DFT results

crystal & symmetry & system & functional & result & experiment \\
\hline
tetragonal GeO$_{2}$ & - & substitutional Sn on the Ge site, sublattice concentration 1/16 & DFT (r2SCAN) & lattice constant a 4.434 Å; lattice constant c 2.892 Å; mean distance from the doped site to its 6 nearest neighbours 2.012 Å; change in volume per atom 1.829 % & - \\
BiCu$_{4}$Mg & F-43m & - & DFT (r2SCAN) & lattice constant a 7.160 Å & - \\
MgBeSn2P4 & I-4 & - & DFT (r2SCAN) & lattice constant a 5.613 Å; lattice constant c 11.32 Å & - \\
PbF$_{3}$ & Fm-3m & - & hybrid DFT (HSE06) & lattice constant a 9.016 Å; density 4.788 g/cm³; mean distance to the nearest neighbour 2.115 Å; shortest distance between two atoms 2.068 Å & - \\
GaZn$_{2}$NiIr$_{2}$Zr$_{3}$ & Cm & substitutional Sc on the Zr site (site 1 of 2), sublattice concentration 1/9 & DFT (r2SCAN) & lattice constant a 7.096 Å; lattice constant b 12.39 Å; lattice constant c 3.383 Å; mean distance from the doped site to its 13 nearest neighbours 2.975 Å; change in volume per atom -0.193 % & - \\
Nb2Cr3Fe & R-3m & W substituting for Nb, 1 in 8 & DFT (r2SCAN) & lattice constant a 4.795 Å; lattice constant c 12.32 Å; mean distance from the doped site to its 16 nearest neighbours 2.875 Å; change in volume per atom -0.837 % & - \\
Pd$_{4}$SrSi$_{4}$ & - & (100) surface slab, with a thickness of about 8 Å, orientation given in the ordered crystal's own axes & DFT (PBEsol) & lattice constant a 4.578 Å; lattice constant b 8.305 Å; mean distance to the nearest neighbour 2.485 Å; height between the outermost atoms 7.296 Å & - \\
TiTa$_{6}$C$_{7}$ & R-3m & substitutional N on the C site (site 1 of 4), with 3.57% nitrogen & DFT (r2SCAN) & lattice constant a 3.144 Å; lattice constant c 53.80 Å; mean distance from the doped site to its 6 nearest neighbours 2.273 Å; change in volume per atom -0.110 % & - \\
Al$_{3}$In$_{3}$P$_{5}$Sb & P3m1 & - & DFT (r2SCAN) & lattice constant a 8.168 Å; lattice constant c 20.24 Å & - \\
YScPd & Pnma & Au substituting for Pd, 1 in 8 & DFT (r2SCAN) & lattice constant a 6.966 Å; lattice constant b 4.713 Å; lattice constant c 8.410 Å; mean distance from the doped site to its 9 nearest neighbours 3.030 Å; change in volume per atom 0.503 % & - \\
Zr$_{3}$GeO$_{8}$ & I-42m & substitutional Mo on the Zr site (8-fold site), sublattice concentration 1/6 & DFT (r2SCAN) & lattice constant a 5.009 Å; lattice constant c 10.37 Å; mean distance from the doped site to its 8 nearest neighbours 2.176 Å; change in volume per atom -1.621 % & - \\
FrBrCl$_{3}$ & P1 & - & DFT (r2SCAN) & lattice constant a 5.594 Å; lattice constant b 7.407 Å; lattice constant c 9.533 Å & - \\
GaS & R-3m & substitutional Cr on the S site, with 12.5% chromium & rVV10 & lattice constant a 3.661 Å; lattice constant c 22.21 Å; mean distance from the doped site to its 3 nearest neighbours 2.680 Å; change in volume per atom -4.364 % & - \\
IrRbPoO$_{6}$ & P312 & - & DFT (r2SCAN) & lattice constant a 5.426 Å; lattice constant c 6.285 Å & - \\
Zn$_{3}$Zr$_{3}$N & Fd-3m & substitutional vanadium on the Zr site, sublattice concentration 1/12 & DFT (r2SCAN) & lattice constant a 12.02 Å; mean distance from the doped site to its 2 nearest neighbours 2.051 Å; change in volume per atom -1.617 % & - \\
SnPb$_{2}$Mg$_{2}$S$_{5}$ & R-3m & - & DFT (PBEsol) & lattice constant a 3.929 Å; lattice constant c 49.29 Å; density 5.608 g/cm³; mean distance to the nearest neighbour 2.764 Å; shortest distance between two atoms 2.653 Å & - \\
H$_{4}$CdCN$_{2}$OCl$_{2}$ & P-1 & substitutional P on the O site, sublattice concentration 1/4 & rVV10 & lattice constant a 3.876 Å; lattice constant b 8.217 Å; lattice constant c 9.586 Å; mean distance from the doped site to its nearest neighbour 1.826 Å; change in volume per atom 3.312 % & - \\
In4Se3S2 & C2/m & Si substituting for In (next to 3 S and 3 Se), 1 in 12 & DFT (r2SCAN) & lattice constant a 13.44 Å; lattice constant b 3.926 Å; lattice constant c 9.864 Å; mean distance from the doped site to its 6 nearest neighbours 2.710 Å; change in volume per atom -0.423 % & - \\
InSb-IV & Cmcm & P substituting for Sb (6-fold site), 1 in 12 & DFT (PBEsol) & lattice constant a 5.982 Å; lattice constant b 6.121 Å; lattice constant c 17.54 Å; change in volume per atom -1.780 % & - \\
B₂C₂HfSr & No. 164 & - & DFT (r2SCAN) & lattice constant a 2.965 Å; lattice constant c 8.202 Å & - \\
γ2-Al$_{8}$Mn$_{5}$ & - & substitutional Pd on the Al site (next to 9 Al and 3 Mn), sublattice concentration 1/16 & DFT (r2SCAN) & lattice constant a 12.75 Å; lattice constant c 7.969 Å; mean distance from the doped site to its 12 nearest neighbours 2.658 Å; change in volume per atom 0.404 % & - \\
antiperovskite MgCo3C & Pm-3m & - & DFT (PBEsol) & lattice constant a 3.728 Å & a = 3.802 Å (powder X-ray diffraction) \\
ordered ScP$_{0.5}$As$_{0.5}$ & P4/mmm & substitutional Sn on the As site, sublattice concentration 1/8 & DFT (r2SCAN) & lattice constant a 3.835 Å; lattice constant c 5.425 Å; mean distance from the doped site to its 6 nearest neighbours 2.799 Å; change in volume per atom 1.402 % & - \\
SbSeCl & - & substitutional S on the Se site in a sheet, sublattice concentration 1/10 & DFT (PBEsol) & lattice constant a 3.906 Å; lattice constant b 13.43 Å; height between the outermost atoms 3.338 Å; mean distance from the doped site to its 3 nearest neighbours 2.602 Å; change in area per atom -0.353 % & - \\
Al$_{2}$K$_{2}$O$_{3}$F$_{2}$ & C2/m & substitutional Ga on the Al site, with 12.5% gallium & hybrid DFT (HSE06) & lattice constant a 11.32 Å; lattice constant b 8.219 Å; lattice constant c 6.173 Å; mean distance from the doped site to its 4 nearest neighbours 1.817 Å; change in volume per atom 0.848 % & - \\
Pd3CuSe6 & R3 & S substituting for Se (site 1 of 2), 1 in 24 & DFT (r2SCAN) & lattice constant a 6.413 Å; lattice constant c 16.74 Å; mean distance from the doped site to its 4 nearest neighbours 2.436 Å; change in volume per atom -0.586 % & - \\
PdPtFe$_{2}$SiGe & P4mm & - & DFT (r2SCAN) & lattice constant a 3.589 Å; lattice constant c 6.328 Å; density 10.47 g/cm³; mean distance to the nearest neighbour 2.412 Å; mean distance from Ge to its 9 nearest neighbours 2.534 Å & - \\
Pb$_{6}$Se$_{5}$Te & Pmmm & substitutional As on the Se site (site 2 of 3), sublattice concentration 1/20 & DFT (r2SCAN) & lattice constant a 4.395 Å; lattice constant b 6.241 Å; lattice constant c 13.21 Å; mean distance from the doped site to its 6 nearest neighbours 3.001 Å; change in volume per atom -0.758 % & - \\
Ti5Sn3 & P63/mcm & K substituting for Ti (15-fold site), 1 in 20 & DFT (r2SCAN) & lattice constant a 8.073 Å; lattice constant c 5.502 Å; mean distance from the doped site to its 15 nearest neighbours 3.361 Å; change in volume per atom 2.960 % & - \\
Pd$_{2}$Se$_{3}$ & R-3c & - & DFT (r2SCAN) & lattice constant a 6.479 Å; lattice constant c 16.86 Å; density 7.311 g/cm³; mean distance to the nearest neighbour 2.541 Å; shortest distance between two atoms 2.541 Å & - \\
211 MAX phase AlNb$_{2}$C & - & substitutional Sr on the Nb site, sublattice concentration 1/16 & DFT (r2SCAN) & lattice constant a 3.140 Å; lattice constant c 14.10 Å; mean distance from the doped site to its 3 nearest neighbours 2.503 Å; change in volume per atom 3.375 % & - \\
ordered Cd$_{0.5}$Zn$_{0.5}$Te & R3m & substitutional Al on the Cd site, sublattice concentration 1/7 & DFT (r2SCAN) & lattice constant a 4.453 Å; lattice constant c 22.18 Å; mean distance from the doped site to its 4 nearest neighbours 2.654 Å; change in volume per atom -0.232 % & - \\